DFT results

* cubic TiCrRh2 in Fm-3m: r2SCAN calculated density 8.84 g cm⁻³, E_compound − E_competing phases 81 meV per atom, energy of cohesion 5.27 eV atom⁻¹, N(EF) 0.48 per eV per atom
* monoclinic ordered SrHf0.5Zr0.5O3 in P21/c: HSE06 E_f -3.4 eV atom⁻¹
* hexagonal LiTcN2 in P63/mmc: r2SCAN atomic volume 9 Å³ per atom
* K2LiCrF6 in Fm-3m: r2SCAN+U (remark: the magnetic order is undecided) highest magnetic moment on any atom 2.40 μ_B, volume magnetization μ0M 0.00 T, energy of the lowest non-ferromagnetic order relative to the ferromagnetic state 0.0 meV per magnetic atom
* C15 NaPt2 in Fd-3m: r2SCAN atomic volume 18 Å³ per atom [measured: volume 17.45 Å³/atom (diffraction)]
* tetragonal NbGa3 in I4/mmm: r2SCAN calculated density 8.00 g cm⁻³, E_compound − E_competing phases -21 meV per atom, energy of cohesion 4.08 eV atom⁻¹, N(EF) 0.15 per eV per atom
* monoclinic Cs2B2S3O13 in P21/c: r2SCAN+rVV10 magnetic moment 0.0 Bohr magnetons per atom
* orthorhombic KTh2Te6 in Amm2: PBEsol, at 300 K with vibrations vibrationally corrected PBEsol equilibrium volume at 300 K 35.50 Å³ per atom